Within r2SCAN+rVV10, the (13-41) surface plane of RbHg3Cd3GeAs3S12 [R3] (remark: perhaps lowered by a distortion) is found to have a specific surface energy of 0.56 J/m². BiSb2As [P4mm] was studied in G0W0@r2SCAN, where its hot-electron lifetime at 2 eV (G0W0) equals 15.8 fs, its inelastic mean free path (IMFP) of 2 eV electrons from G₀W₀ equals 19.0 nm, its inelastic mean free path (IMFP) of 5 eV electrons from G₀W₀ equals 2.1 nm, its G0W0 quasiparticle lifetime of holes 2 eV below the Fermi level equals 13.9 fs and its inelastic scattering length of holes at 2 eV in the G0W0 approximation equals 12.4 nm. Within r2SCAN, the (112) surface of NbZn2Ga [P42/mmc] is found to have an electron work function of 4.58 eV. LiNi4Be3 [Im-3m] (spin-orbit: if heavy) was studied in phonons alone in r2SCAN, at 300 K, where its ρ_ph(300 K) equals 4.30 micro-ohm cm and its electron mean free path λ at room temperature (r2SCAN, with any SOC correction) equals 33.4 nm. ε-bismuth trioxide was studied in r2SCAN+rVV10, where its magnetization M equals 0.00 μ_B/atom. Within r2SCAN, the (01-12) surface plane of Ca4Ta3NbN8 [R-3m] is found to have a specific surface energy of 1.03 J/m². Within r2SCAN, of the electrons alone, at long wavelengths, CsLi2Tl2ScF8 [P-3m1] is found to have a linear birefringence of 0.013 and a n of 1.620. Within r2SCAN, PbMnTaO5 [Pbam] is found to have a mean atomic volume of 13.3 Å3/atom. ScMoN2 [P63/mmc] was studied in r2SCAN, where its mean atomic volume equals 10.4 Å3/atom. W3O6(P2O7) [Pnma] was studied in r2SCAN+rVV10, where its mass density equals 5.58 g/cc, its energy relative to competing phases equals -6 meV per atom, its atomization energy per atom equals 6.20 eV atom⁻¹ and its DOS at the Fermi level equals 0.19 per eV per atom. BaTiWCo2SiAs2 [P3m1] (temperature: 300) was studied in Boltzmann equation in PET-MAD, on a structure that the potential relaxed and DFT didn't, where its orientationally averaged κ_ph at room temperature from the BTE with MLIP force constants equals 6.75 W m-1 K-1, its lattice contribution to the thermal conductivity at room temperature, maximum over all directions (Boltzmann transport, machine-learnt potential) equals 8.41 W m-1 K-1, its lowest principal lattice thermal conductivity (LTC) at room temperature from a phonon BTE calculation with a machine learning potential (MLP) equals 3.42 W m-1 K-1, its anisotropy factor κ_lat(max)/κ_lat(min) at room temperature from the BTE with MLIP force constants equals 2.46, its average lattice thermal conductivity without isotope scattering at room temperature from the Boltzmann transport equation with a machine-learned interatomic potential equals 6.80 W m-1 K-1 and its average fractional linewidth Γ/ω at room temperature from the phonon BTE with an ML potential equals 0.74 %. In2GaAlTe4 [P3m1] (carriers: holes) was studied in a thermal average over PBEsol's bands (fitted to HSE06's, with spin-orbit coupling), where its hole conductivity effective mass (HSE06 bands) equals 0.353 m_0. Within r2SCAN+rVV10, the (110) surface of Ga2Se3 [Cmc21] is found to have a specific surface energy of 0.45 J/m². Within r2SCAN+rVV10, the (1 0 0) surface plane of orthorhombic germanium monoselenide is found to have an ionisation energy of 4.99 eV. In the lab, it shows an ionisation energy of 5.12 eV (orthorhombic layered, (100) face, UPS). Ta3Be2GaC [Fd-3m] was studied in r2SCAN, where its mean atomic volume equals 13.1 Å3/atom. Within Boltzmann equation in r2SCAN, schiavinatoite (NbBO4) (temperature: 300) is found to have a lattice thermal conductivity (κ_xx + κ_yy + κ_zz)/3 at room temperature (r2SCAN, BTE) of 38.46 W m-1 K-1, a lowest directional κ_L at room temperature (r2SCAN) of 34.6 W m-1 K-1, a max-to-min anisotropy ratio of the phonon thermal conductivity at room temperature from r²SCAN BTE calculations of 1.34, a mean fractional phonon linewidth at room temperature from r²SCAN Boltzmann transport calculations of 0.65 % and an off-diagonal share of the lattice thermal conductivity at room temperature from r2SCAN Boltzmann transport of 1.21 %.